r2SCAN+D4 predicts that ZnBa2Si2O7 (space group C2/c, monoclinic) has an a of 8.417 Å, a b lattice parameter of 10.703 Å, a unit cell dimension c of 8.428 Å and an interaxial angle β of 111.20 °.

vdW-DF-cx predicts that Mn3O4 (manganese oxide) (space group I41/amd, tetragonal) has an atomic volume of 11 Å³/atom. In experiments on it, the volume is 11.21 Å³/atom (diffraction).